Computed values

Crystal  Space group  System  Method  Heat of formation [eV atom⁻¹]  lab value
Sr2NBr  R-3m  -  r2SCAN+rVV10  -1.56  -
ScZrCuZn  No. 99  -  r²SCAN  -0.26  -
KNi3Sn5  No. 191  -  r²SCAN  -0.19  -
KAs4O6Cl  P6/mmm  -  r2SCAN+rVV10  -1.48  -
TlGa2AsSe6  No. 1  -  r2SCAN+rVV10  -0.44  -
KTaTe2  No. 194  -  HSE06+D3  -0.71  -
SnTaO3F  Cc  -  r2SCAN+rVV10  -2.70  -
NaAuI2  No. 59  -  HSE06  -0.73  -
MgBe2As2  No. 164  -  r²SCAN  -0.44  -
ZrNiP  P63/mmc  -  r²SCAN  -1.25  -
pyrite-type platinum diarsenide  -  -  r²SCAN  -0.59  formation enthalpy -175.7 kJ/mol (powder, 298 K, torsion effusion decomposition pressures)
CrP2 (chromium diphosphide)  No. 58  no spin  r²SCAN  -0.13  -